* Cu2Bi2HfO4Se2 (I4/mmm): DFT (r2SCAN) mean atomic volume 15.3 Å^3/atom
* SnCdRbCsTe<sub>4</sub> (I222): PET-MAD-S 1.6+D3(BJ) (machine-learned potential) mean atomic volume 37.4 Å^3/atom
* ordered BaCuP<sub>0.5</sub>Sb<sub>0.5</sub> (Amm2): DFT (PBEsol) mean atomic volume 25.5 Å^3/atom
* PdSr<sub>2</sub>Ba<sub>3</sub> (Immm): PET-OMat-S (machine-learned potential) mean atomic volume 53.2 Å^3/atom
* RbNaCdTe2 (Cccm): DFT (PBEsol) mean atomic volume 34.7 Å^3/atom
* AcLi<sub>3</sub>P<sub>2</sub> (P-3m1): DFT (r2SCAN) mean atomic volume 19.1 Å^3/atom
* VZnMgO<sub>4</sub> (Imma): DFT (r2SCAN) mean atomic volume 10.4 Å^3/atom
* InAu2Sb (R-3m): PET-OMAD-S (machine-learned potential) mean atomic volume 22.1 Å^3/atom
* MgZnHf4O10 (Amm2): MACE-MPA-0 (machine-learned potential) mean atomic volume 13.7 Å^3/atom
* CuSmO<sub>2</sub> (R-3m): DFT (PBEsol) mean atomic volume 16.1 Å^3/atom [measured: volume = 16.51 Å³/atom (diffraction)]
* Sn<sub>2</sub>GeC (P-4m2): DFT (r2SCAN) mean atomic volume 21.9 Å^3/atom
* Pt<sub>7</sub>Hf (I4/mmm): DFT (PBEsol) mean atomic volume 15.5 Å^3/atom
* Sc2ZrGa2 (P4/mbm): DFT (r2SCAN) mean atomic volume 20.0 Å^3/atom
* PtLaGe<sub>3</sub> (Fmm2): SevenNet-l3i5 (machine-learned potential) mean atomic volume 20.7 Å^3/atom
* Sn<sub>2</sub>PbS<sub>2</sub>Se (Cmc2<sub>1</sub>): hybrid DFT (HSE06) mean atomic volume 28.2 Å^3/atom
* HfNiP (Pnma): r2SCAN+rVV10 mean atomic volume 13.6 Å^3/atom
* BiSrCs (P4/nmm): DFT (r2SCAN) mean atomic volume 50.6 Å^3/atom
* ULi<sub>2</sub>N<sub>2</sub> (P-3m1): DFT (PBEsol) mean atomic volume 11.3 Å^3/atom
* ordered Ba<sub>0.5</sub>Ca<sub>0.5</sub>ZnSn (C2/m): PET-OMat-S (machine-learned potential) mean atomic volume 28.0 Å^3/atom
* Mo<sub>3</sub>VNb (Cmcm): DFT (PBEsol) mean atomic volume 15.2 Å^3/atom
* MgCd2Hf3N6 (P31m): DFT (r2SCAN) mean atomic volume 13.2 Å^3/atom
* Al<sub>2</sub>Pt<sub>2</sub>LaMg (P-3m1): MACE-MPA-0 (machine-learned potential) mean atomic volume 20.0 Å^3/atom
* CoSe<sub>2</sub> (P-3m1): rVV10 mean atomic volume 18.8 Å^3/atom [measured: CoSe2 (Pa-3): volume = 16.76 Å³/atom (diffraction)]
* TiTaVNbO8 (Pmm2): DFT (PBEsol) mean atomic volume 17.8 Å^3/atom